DFT results

Calculations on β-magnesium chloride (P-3m1) (under biaxial strain of +1.5% in the (0001) plane, other dimensions fixed) with PET-OMat-S+D3(BJ) (machine-learned potential) (remark: without LO-TO splitting) yield a top optical phonon of 335 cm-1.
With MACE-MPA-0 (machine-learned potential), we obtain for rhombohedral LiAgTa2O6 (R3) (-0.5% isotropic strain within the (0001) plane) a volume of 11.8 Å³/atom.
Calculations on InGa2P3 (Cm) (+2.25% uniaxial strain along [100]) with GFN1-xTB (tight binding) yield an energy relative to the unstrained cell of 3.390 meV/atom and a uniaxial stress, positive in tension of 2.065 GPa.
Calculations on orthorhombic BaSrMn2O5 (Pmc2_1) (ferromagnetic (010) sheets with alternating magnetization) with PBEsol (remark: doubtful: it includes the strain energy of another functional's geometry) yield an energy relative to the ferromagnetic start of -7.30 meV per Mn atom.
With PBE, we obtain for tetragonal SnGeO4 (I-4m2) (ε = +2.4% along [001], all other strain components zero) a mean distance to the nearest neighbour of 1.961 Å, a shortest distance from Ge to its first shell of neighbours of 1.906 Å and a longest distance from Ge to its first shell of neighbours of 1.998 Å.
Experimentally, unstrained MnSi (P213) has a volume of 11.82 Å³/atom (diffraction). With MACE-MPA-0 (machine-learned potential), we obtain for B20 manganese monosilicide (+1% isotropic strain within the (001) plane) a volume of 11.9 Å³/atom.
Calculations on phenacite-type germanium nitride with r²SCAN yield a computed band gap of 2.39 eV.
With r2SCAN+D3(BJ), we obtain for orthorhombic As4S4TeSe (Imm2) (ε_[100] = -3%, uniaxial) an energy relative to the unstrained cell of 6.715 meV/atom and a uniaxial stress, positive in tension of -2.572 GPa.
With PBEsol, we obtain for monoclinic Co3Pd4Ni3 (Cm) (ε_[100] = -2.4%, uniaxial) a density of states within about 0.2 eV of the Fermi level of 1.171 states/eV per atom, a spin polarisation near the Fermi level of -74.48 %, a largest spin moment on one atom of 1.926 μB, an energy relative to the unstrained cell of 2.472 meV/atom and a uniaxial stress, positive in tension of -2.622 GPa.
With PBEsol, we obtain for rhombohedral lithium thioantimonite (Li3SbS3) (R3c) a hole mass (harmonic mean over directions) of 1.409 m_e.
With PBEsol, we obtain for monoclinic TiGeN2O (Cm) ([001]–[010] shear strain: +3%) (remark: doubtful) a mean electron mass of 1.45 m_e.
With PBE, we obtain for monoclinic InGa7P5As3 (Cm) (ε_[010] = +1%, uniaxial) a hole mass (harmonic mean over directions) of 0.125 m_e, an energy relative to the unstrained cell of 0.727 meV/atom and a uniaxial stress, positive in tension of 1.104 GPa.
Experimentally, BiPO4 (P21/m) has a volume of 13.44 Å³/atom (diffraction). Calculations on BiPO4 (Cmcm) with PBE+D3 yield a volume of 13.6 Å³/atom.
Experimentally, InGaZnO4 (R-3m) has a band gap of 3.5 eV (single crystal). With GW (G0W0 from PBEsol), we obtain for rhombohedral IGZO (InGaZnO4) (R3m) a computed band gap of 2.90 eV.
With PBEsol, we obtain for a two-dimensional (2D) nanosheet of GeSSe (using the SnSSe cell parameters) a computed band gap of 0.45 eV.
Calculations on monoclinic V3CN2 (C2/m) with BLYP (remark: doubtful: it includes the strain energy of another functional's geometry) yield an energy of formation of -0.97 eV/atom.
Calculations on monoclinic Ti2SiGe3 (C2) with PBE yield a density of states within about 0.2 eV of the Fermi level of 0.369 states/eV per atom.
With PBE, we obtain for monoclinic Ti2VCN2 (C2) (atomic ordering with C2 symmetry) a density of states within about 0.4 eV of the Fermi level of 0.382 states/eV per atom and an energy relative to the Immm order of -17.55 meV/atom.
With SevenNet-0 (machine-learned potential), we obtain for trigonal Pt2Cu3 (P-3m1) (remark: without LO-TO splitting) a top optical phonon of 229 cm-1.
With PBE+D3(BJ), we obtain for monoclinic NbWS4 (Cm) a lattice constant a of 11.91 Å, a lattice constant b of 3.229 Å, a lattice constant c of 5.608 Å, a density of 6.316 g/cm³, a mean distance to the nearest neighbour of 2.417 Å and a β of the conventional cell of 99.15 °.
With LDA, we obtain for cubic Fe2RuGa (Fm-3m) a density of states within about 0.2 eV of the Fermi level of 1.273 states/eV per atom, a mean Fermi velocity of 1.965 10⁵ m/s, a spin polarisation near the Fermi level of -19.86 % and a largest spin moment on one atom of 1.920 μB.
Calculations on cubic K3LiO2 (Pn-3m) (at a pressure of 12 GPa) with PBEsol yield a volume of 15.2 Å³/atom.
With PBE, we obtain for Ruddlesden–Popper Sr3Ti2O7 (ε_[110] = -1.6%, uniaxial) a mean electron mass of 0.61 m_e.
With PBEsol, we obtain for Mn2Fe3Ni7 (Fmmm) (+1% biaxial strain in the (001) plane) a density of states within about 0.4 eV of the Fermi level of 1.138 states/eV per atom, a spin polarisation near the Fermi level of -7.16 %, a largest spin moment on one atom of 2.799 μB, an energy relative to the unstrained cell of 2.619 meV/atom and a mean in-plane stress, positive in tension of 3.848 GPa.